Computed values

[MACE-MPA-0 (machine-learned potential)] Sn3C2Ge (P3m1, no. 156) (remark: without LO-TO splitting): highest phonon wavenumber at q = 0 (without LO–TO splitting) = 511 cm⁻¹
[PET-OMAD-S (machine-learned potential)] Ca2CdH6 (I4/mmm, no. 139) (remark: without LO-TO splitting): highest phonon wavenumber at q = 0 (without LO–TO splitting) = 1351 cm⁻¹
[DFT (PBE)] MoS2, nanosheet, uniaxial strain of -1.6% in the sheet plane, transverse to the shortest primitive vector (remark: without LO-TO splitting): highest phonon wavenumber at q = 0 (without LO–TO splitting) = 462 cm⁻¹
[rVV10] ScBN2 (P-6m2, no. 187) (remark: without LO-TO splitting): highest phonon wavenumber at q = 0 (without LO–TO splitting) = 924 cm⁻¹
[MACE-MPA-0 (machine-learned potential)] GaAl6As6P (R3m) (remark: without LO-TO splitting): highest phonon wavenumber at q = 0 (without LO–TO splitting) = 378 cm⁻¹
[MACE-MPA-0 (machine-learned potential)] Sr2HfTiO6 (Pmm2, no. 25) (remark: without LO-TO splitting): highest phonon wavenumber at q = 0 (without LO–TO splitting) = 776 cm⁻¹
[r²SCAN+rVV10] SiC (P-6m2), +3.6% biaxial strain in the (0001) plane (remark: without LO-TO splitting): highest phonon wavenumber at q = 0 (without LO–TO splitting) = 891 cm⁻¹; vs experimental value: unstrained SiC (3-layer polytype, F-43m): highest zone-centre phonon = 795 cm⁻¹ (Raman)
[DFT (PBEsol)] antiperovskite Sc3InN (Pm-3m, no. 221), (001)-plane biaxial strain: -1.5% (remark: without LO-TO splitting): highest phonon wavenumber at q = 0 (without LO–TO splitting) = 528 cm⁻¹
[DFT (PBEsol)] anatase TiO2 (I41/amd), started as C2/c (remark: without LO-TO splitting): highest phonon wavenumber at q = 0 (without LO–TO splitting) = 621 cm⁻¹; vs experimental value: highest zone-centre phonon = 639 cm⁻¹ (anatase, powder, Raman)
[rev-vdW-DF2] 2H-PbI2 (P-3m1), -3% biaxial strain in the (0001) plane (remark: without LO-TO splitting): highest phonon wavenumber at q = 0 (without LO–TO splitting) = 118 cm⁻¹; vs experimental value: PbI2 (P-3m1): highest zone-centre phonon = 93.97 cm⁻¹ (film, Raman spectroscopy)
[r²SCAN+rVV10] TiS2 (P-3m1, no. 164), +3% equibiaxial strain in (0001), other strain components zero (remark: without LO-TO splitting): highest phonon wavenumber at q = 0 (without LO–TO splitting) = 351 cm⁻¹
[PET-OMat-S (machine-learned potential)] cubic InN, +3% [110] uniaxial strain (remark: without LO-TO splitting): highest phonon wavenumber at q = 0 (without LO–TO splitting) = 433 cm⁻¹; vs experimental value: InN (F-43m): highest zone-centre phonon = 457 cm⁻¹ (film, Raman scattering)
[DFT (PBEsol)] WZ GaAs (remark: without LO-TO splitting): highest phonon wavenumber at q = 0 (without LO–TO splitting) = 264 cm⁻¹; vs experimental value: GaAs (P63mc): highest zone-centre phonon = 267 cm⁻¹ (nanostructure, Raman scattering at room temperature)
[PET-OMat-S (machine-learned potential)] AgCuSnBi (P3m1) (remark: without LO-TO splitting): highest phonon wavenumber at q = 0 (without LO–TO splitting) = 173 cm⁻¹
[DFT (PBE)] NbSe2, nanosheet (remark: without LO-TO splitting): highest phonon wavenumber at q = 0 (without LO–TO splitting) = 298 cm⁻¹
[DFT (PBE)] In5PS4Cl2 (Amm2) (remark: without LO-TO splitting): highest phonon wavenumber at q = 0 (without LO–TO splitting) = 502 cm⁻¹
[rigid-ion Morse (force field)] BaSrZr2O6 (P4/mmm, no. 123) (remark: without LO-TO splitting): highest phonon wavenumber at q = 0 (without LO–TO splitting) = 871 cm⁻¹
[DFT (PBEsol)] Li3N (P6/mmm), -0.5% biaxial strain in the (0001) plane (remark: without LO-TO splitting): highest phonon wavenumber at q = 0 (without LO–TO splitting) = 685 cm⁻¹
[DFT (PBE)] InGaNAs (Pmm2, no. 25) (remark: without LO-TO splitting): highest phonon wavenumber at q = 0 (without LO–TO splitting) = 426 cm⁻¹
[r2SCAN meta-GGA] PtSe2, nanosheet (remark: without LO-TO splitting): highest phonon wavenumber at q = 0 (without LO–TO splitting) = 232 cm⁻¹
[DFT (PBEsol)] Ti3Mn (Pm-3m, no. 221) (remark: without LO-TO splitting): highest phonon wavenumber at q = 0 (without LO–TO splitting) = 294 cm⁻¹
[SevenNet-0 (machine-learned potential)] Ti3Nb2N5 (R-3m) (remark: without LO-TO splitting): highest phonon wavenumber at q = 0 (without LO–TO splitting) = 593 cm⁻¹
[RPBE] PbSe, sheet (remark: without LO-TO splitting): highest phonon wavenumber at q = 0 (without LO–TO splitting) = 165 cm⁻¹
[PET-OMat-S+D3(BJ) (machine-learned potential)] Hg2SeTe (P-4m2), +5.4% shear strain between [110] and [001] (remark: without LO-TO splitting): highest phonon wavenumber at q = 0 (without LO–TO splitting) = 151 cm⁻¹
[SevenNet-0 (machine-learned potential)] PbSiC2 (R3m, no. 160) (remark: without LO-TO splitting): highest phonon wavenumber at q = 0 (without LO–TO splitting) = 694 cm⁻¹
[PET-MAD-S 1.6 (machine-learned potential)] Ti2W3CN4 (P3m1, no. 156) (remark: without LO-TO splitting): highest phonon wavenumber at q = 0 (without LO–TO splitting) = 666 cm⁻¹
[r2SCAN meta-GGA] ScTlS2 (P6_3/mmc, no. 194) (remark: without LO-TO splitting): highest phonon wavenumber at q = 0 (without LO–TO splitting) = 367 cm⁻¹
[DFT (PBE)] Mg2HfGeO6 (R3, no. 146) (remark: doubtful; without LO-TO splitting): highest phonon wavenumber at q = 0 (without LO–TO splitting) = 664 cm⁻¹
[PET-OMat-S (machine-learned potential)] Mg2CdZn3O6 (R3, no. 146), +2.4% [0001] uniaxial strain (remark: without LO-TO splitting): highest phonon wavenumber at q = 0 (without LO–TO splitting) = 552 cm⁻¹
[PET-MAD-S 1.6+D3(BJ) (machine-learned potential)] Ba3Y2S6 (I4/mmm, no. 139) (remark: without LO-TO splitting): highest phonon wavenumber at q = 0 (without LO–TO splitting) = 379 cm⁻¹
[SevenNet-l3i5 (machine-learned potential)] Cs2Pt3S2Se2 (Fmm2, no. 42), -1.5% [100] uniaxial strain (remark: without LO-TO splitting): highest phonon wavenumber at q = 0 (without LO–TO splitting) = 305 cm⁻¹
[PET-OMat-S (machine-learned potential)] MgGeN2 (R3m) (remark: without LO-TO splitting): highest phonon wavenumber at q = 0 (without LO–TO splitting) = 784 cm⁻¹